Calculated properties

| Formula | Symmetry | Functional | Remark | Result | measured |
|---|---|---|---|---|---|
| hexagonal titanium diboride | - | r2SCAN+rVV10 | - | net magnetic moment 0.0 μB/atom | - |
| rhombohedral Ba$_{2}$BiNbO$_{6}$ | R$\bar{3}$ | r2SCAN+rVV10 | without LO-TO splitting | highest zone-center phonon frequency 761 cm-1 | - |
| α-zinc chloride | - | r2SCAN+D4 | - | net magnetic moment 0.0 μB/atom | - |
| Li3Y4Ir2I6 | Pm | r2SCAN+rVV10 | - | density 5.75 g/cm³; cohesive energy 4.30 eV/atom; states at Fermi level 0.368 per eV per atom | - |
| monoclinic Pb$_{2}$Al$_{2}$O$_{5}$ | C2/c | DFT-HSE06 | - | calculated band gap 4.1 eV | - |
| 4Hb-tantalum disulfide | - | vdW-DF3-opt2 | - | volume 19 Å³/atom | TaS2 (Fmm2): volume 35.06 Å³/atom (diffraction) |
| monoclinic ordered BiBr$_{0.5}$Cl$_{0.5}$ | C2/m | DFT-r2SCAN | - | frequency of ²⁰⁹Bi's highest NQR line 279.9 MHz | - |
| Cs2YAcS4 | P2/m | DFT-PBEsol | without LO-TO splitting | highest zone-center phonon frequency 258 cm-1 | - |